DFT results

elpasolite cesium silver antimony chloride; DFT (PBEsol); theoretical band gap 1.28 eV
Ga₂AlP₂As [#156]; HSE06@PBE; theoretical band gap 1.95 eV
InGaPSb [#26]; r2SCAN+D3(BJ); theoretical band gap 0.65 eV
Ge₂Sc₂Se₂Te₃(010) surface [#8], 8.5 Å film; HSE06 hybrid DFT; theoretical band gap 1.64 eV
ordered PbSe₀.₅Te₀.₅(112̄0) surface [#166], 9.0 Å film; DFT-LDA; theoretical band gap 0.96 eV [observed: bulk PbSe0.5Te0.5 (alloy, Fm-3m): band gap 0.3 eV (300 K, optical gap)]
rhombohedral germanium selenide, atomically thin sheet, 1 layer; LDA (VWN); theoretical band gap 2.19 eV [observed: GeSe (Pnma): band gap 1.26 eV (nanostructure, 4 layers, diffuse reflectance)]
wolframite indium niobate; HSE03; theoretical band gap 4.46 eV
Mg4SiGe [P4/mmm], (101) surface, 14.5 Å film; HSE03; theoretical band gap 0.61 eV